{"formula": "Rb2ClBr", "sg": "P4/mmm", "case": "(110) slab, slab thickness = 11.6 Å", "xc": "DFT-PBE", "ionization potential [eV]": 5.4}
{"formula": "zinc blende InP", "case": "(110) slab, slab thickness = 14.5 Å", "xc": "DFT-r2SCAN", "ionization potential [eV]": 5.4, "expt.": "ionisation energy = 5.85 eV ((110) face, photoemission)"}
{"formula": "Sb2Cl3I3", "sg": "P31m", "case": "freestanding sheet, 2L", "xc": "DFT (LDA)", "remark": "doubtful", "ionization potential [eV]": 6.9}
{"formula": "BiSb3S3Te3", "case": "freestanding sheet", "xc": "WC", "remark": "doubtful", "ionization potential [eV]": 5.4}
{"formula": "tetradymite (Bi2Te2S)", "sg": "R-3m", "case": "sheet, 1 layer", "xc": "HSEsol", "ionization potential [eV]": 5.9}
{"formula": "CdI2-type MgI2", "case": "freestanding sheet, 1 layer thick", "xc": "rVV10", "ionization potential [eV]": 6.5}
{"formula": "CaZn2As2", "sg": "P-3m1", "case": "(10-11) slab, slab thickness = 12.9 Å", "xc": "revPBE", "ionization potential [eV]": 4.5}
{"formula": "Ga2Se3", "case": "slab cut parallel to the (010) plane, ~12 Å thick", "xc": "HSE06@PBE", "ionization potential [eV]": 5.9}
{"formula": "CdHgS2", "sg": "Pmn2_1", "case": "(110) slab, slab thickness = 14.6 Å", "xc": "DFT-PBE", "ionization potential [eV]": 5.8}
{"formula": "GeBiSbSe4", "case": "neutral Se-on-Ge antisite defect in a sheet, 28-atom simulation cell", "xc": "rev-vdW-DF2", "remark": "doubtful", "ionization potential [eV]": 4.9}
{"formula": "AlTaN2O", "sg": "Cc", "case": "(010) slab, slab thickness = 6.1 Å", "xc": "B3LYP", "ionization potential [eV]": 5.9}
{"formula": "chalcopyrite LiGaSe2", "case": "(110) slab, slab thickness = 10.4 Å", "xc": "MS2", "ionization potential [eV]": 6.2}
{"formula": "InGa2PAs2", "sg": "P3m1", "case": "(11-20) slab, slab thickness = 6.1 Å", "xc": "PBE+D3(BJ)", "ionization potential [eV]": 5.1}
{"formula": "WMoS3Se", "sg": "Pm", "case": "freestanding sheet, 1 layer thick", "xc": "PBE+D3(BJ)", "remark": "doubtful", "ionization potential [eV]": 5.8}
{"formula": "SnPbS2", "sg": "P4/mmm", "case": "(110) slab, slab thickness = 8.7 Å", "xc": "DFT-PBE", "ionization potential [eV]": 3.7}
{"formula": "3R-MoS2", "case": "freestanding sheet, 3L", "xc": "DFT (LDA)", "remark": "doubtful", "ionization potential [eV]": 5.4, "expt.": "MoS2 (2H monolayer, P63/mmc): ionisation energy = 6.02 eV (monolayer, UPS)"}
{"formula": "CdO", "case": "slab cut parallel to the (10-10) plane, ~12 Å thick", "xc": "HSE06@PBE", "ionization potential [eV]": 6.6}
{"formula": "MnC2O6", "sg": "P2_1/c", "case": "freestanding sheet, 2L", "xc": "LDA+U", "ionization potential [eV]": 8.6}
{"formula": "InN", "sg": "F-43m", "case": "(110) slab, slab thickness = 10.7 Å", "xc": "DFT-PBE", "ionization potential [eV]": 5.2}
{"formula": "β-InGaO3", "case": "(001) slab, slab thickness = 11.8 Å", "xc": "DFT-PBEsol", "ionization potential [eV]": 6.6}
{"formula": "theta-Al2O3", "case": "(100) slab, slab thickness = 17.2 Å", "xc": "HSE06@PBE", "ionization potential [eV]": 8.2}
{"formula": "SnSiO4", "sg": "P2_1", "case": "(001) slab, slab thickness = 9.4 Å", "xc": "HSE06@PBE", "ionization potential [eV]": 9.5}
{"formula": "bulk Janus 3R-MoSSe", "case": "freestanding sheet, 2L", "xc": "revTPSS", "remark": "doubtful", "ionization potential [eV]": 4.5}
{"formula": "LuTaO4", "sg": "P2/c", "case": "(001) slab, slab thickness = 5.2 Å", "xc": "DFT-PBE", "ionization potential [eV]": 6.7}
{"formula": "Ta2O5", "sg": "Cmmm", "case": "(010) surface, 13.1 Å film", "xc": "HSE06@PBE", "ionization potential [eV]": 6.9}
{"formula": "GeC", "sg": "P6_3/mmc", "case": "freestanding sheet, 2L", "xc": "rev-vdW-DF2", "ionization potential [eV]": 5.1}
{"formula": "YAlO3", "sg": "R-3c", "case": "(11-20) slab, slab thickness = 7.9 Å", "xc": "DFT-PBEsol", "ionization potential [eV]": 6.5}
{"formula": "InGaMgO4", "sg": "R3m", "case": "(11-20) surface, 5.0 Å film", "xc": "PBE0", "ionization potential [eV]": 7.1}
{"formula": "rock salt PbTe", "sg": "Fm-3m", "case": "(110) slab, slab thickness = 4.6 Å", "xc": "DFT-r2SCAN", "ionization potential [eV]": 5.0, "expt.": "PbTe (Fm-3m): ionisation energy = 5 eV (sum of gap and electron affinity)"}
{"formula": "MgZn3O4", "sg": "Cm", "case": "(010) slab, slab thickness = 6.6 Å", "xc": "DFT-PBE", "ionization potential [eV]": 5.9}
{"formula": "alpha-cristobalite GeO2", "sg": "P41212", "case": "(001) surface, 9.0 Å film", "xc": "PBE+D3", "ionization potential [eV]": 7.9}
{"formula": "Be3ZnSTeSe2", "sg": "Cm", "case": "(010) slab, slab thickness = 11.4 Å", "xc": "HSE06@PBE", "ionization potential [eV]": 6.4}